KCO2N5 (P21/c, monoclinic)
functional: DFT (r2SCAN)
ΔHf: -0.13 eV atom⁻¹

Ti2AsTe2 (R-3m, rhombohedral)
functional: r²SCAN+rVV10
ΔHf: -0.94 eV atom⁻¹

monoclinic lithium stannate
functional: hybrid DFT (HSE06)
ΔHf: -1.91 eV atom⁻¹

chromium metal (Im-3m, cubic), spin-paired calculation
functional: DFT (r2SCAN)
ΔHf: 0.26 eV atom⁻¹

KInS2 (P63/mmc)
functional: r²SCAN+rVV10
ΔHf: -1.15 eV atom⁻¹

indium monosulfide (P3m1, trigonal)
functional: vdW-DF-cx
ΔHf: -0.41 eV atom⁻¹
observed: InS (Pnnm): formation enthalpy -33 kcal/mol, or -0.716 eV/atom (298 K)

La3ZnO (Imma)
functional: DFT (r2SCAN)
ΔHf: -1.36 eV atom⁻¹

HgZn2Se3 (Imm2, orthorhombic)
functional: DFT (r2SCAN)
ΔHf: -0.64 eV atom⁻¹

TlYTe2 (R-3m, rhombohedral)
functional: r²SCAN+rVV10
ΔHf: -1.24 eV atom⁻¹

Sm2Bi2Ti3O12 (I4/mmm, tetragonal)
functional: DFT (r2SCAN)
ΔHf: -2.95 eV atom⁻¹

PdSnAs (P21/c, monoclinic)
functional: DFT (r2SCAN)
ΔHf: -0.35 eV atom⁻¹

calcite-type ferric borate
functional: r²SCAN+rVV10
ΔHf: -2.16 eV atom⁻¹

BiMoO4 (Cmcm, orthorhombic)
functional: hybrid DFT (HSE06)
ΔHf: -1.60 eV atom⁻¹

Ca2Al3O6F (P-1, triclinic)
functional: r²SCAN+rVV10
ΔHf: -3.47 eV atom⁻¹

Cu2CdSiS4 (I-42m)
functional: r²SCANh
ΔHf: -0.69 eV atom⁻¹

ScZr4N5 (C2/m, monoclinic)
functional: DFT (r2SCAN)
ΔHf: -2.00 eV atom⁻¹

MgAl2 (Fd-3m, cubic)
functional: DFT (r2SCAN)
ΔHf: -0.01 eV atom⁻¹

Hf2Te3 (P63/mmc, hexagonal)
functional: r²SCAN+rVV10
ΔHf: -0.83 eV atom⁻¹

PrPd4Ag (P4/mmm, tetragonal)
functional: DFT (r2SCAN)
ΔHf: -0.52 eV atom⁻¹

CaCu7O12 (Im-3, cubic)
functional: DFT (r2SCAN)
ΔHf: -0.86 eV atom⁻¹

CsCu3S3 (Pm-3n, cubic)
functional: DFT (r2SCAN)
ΔHf: -0.61 eV atom⁻¹

K3TbF6 (P21/c, monoclinic)
functional: DFT (r2SCAN)
ΔHf: -3.58 eV atom⁻¹

Zn3Ti2O7 (Cmc21, orthorhombic)
functional: DFT (r2SCAN)
ΔHf: -2.42 eV atom⁻¹

NaYIrO4 (P21/c, monoclinic)
functional: DFT (r2SCAN)
ΔHf: -2.02 eV atom⁻¹

TlAgSe (Pnma)
functional: HSE06+D3
ΔHf: -0.29 eV atom⁻¹
observed: formation enthalpy -74.3 kJ/mol (298 K, EMF)

Fe4Ir (I4/m, tetragonal)
functional: DFT (r2SCAN)
ΔHf: -0.13 eV atom⁻¹

polar Dion–Jacobson phase CsNdNb2O7
functional: HSEsol
ΔHf: -3.00 eV atom⁻¹

CaCuBi (P63/mmc)
functional: DFT (r2SCAN)
ΔHf: -0.57 eV atom⁻¹

delafossite AgScO2
functional: DFT (r2SCAN)
ΔHf: -2.51 eV atom⁻¹

alpha-Sr2VO4
functional: r²SCAN+U
ΔHf: -3.01 eV atom⁻¹

ScCuGe (P-62m, hexagonal)
functional: DFT (r2SCAN)
ΔHf: -0.71 eV atom⁻¹

LaCo2Ge2 (I4/mmm, tetragonal)
functional: DFT (r2SCAN)
ΔHf: -0.54 eV atom⁻¹